Calculated properties

[DFT-PBEsol] AgAu5Sn2 (space group I4/mmm): volume per atom = 18.5 Å³/atom
[DFT-PBEsol] tetragonal RbBaSb (space group P4/nmm): volume per atom = 49.3 Å³/atom
[rVV10] triclinic Tl2H2TeSe (space group P-1) (remark: doubtful: it relaxed to a cell whose proportions differ from the given one's by over 8%): volume per atom = 28.3 Å³/atom
[DFT-r2SCAN] rhombohedral SbGa2B2P5 (space group R3m), at p = 1.5 GPa: volume per atom = 17.8 Å³/atom
[DFT-r2SCAN] InGa4Sb5 (space group R3m), at 6 GPa: volume per atom = 27.4 Å³/atom
[DFT-PBEsol] monoclinic Sc4GeO8 (space group C2/m): volume per atom = 11.8 Å³/atom
[HSE06+D3(BJ)] TiMoS3Se (space group P3m1): volume per atom = 17.8 Å³/atom
[optB88-vdW] ZrAsSe (space group Immm): volume per atom = 20.9 Å³/atom
[DFT-PBEsol] Ba10SrLa (space group I4/mmm): volume per atom = 54.6 Å³/atom
[r²SCAN+D3(BJ)] tetragonal In2STe2 (space group I41md): volume per atom = 39.9 Å³/atom
[r²SCAN-L] LiMgPdSn-type VFeCoSi: volume per atom = 11.1 Å³/atom
[SOGGA] Pt (space group Fm-3m), +1% biaxial strain in the (110) plane: volume per atom = 15.0 Å³/atom [lab value: unstrained Pt (Fm-3m): volume = 15.08 Å³/atom (diffraction)]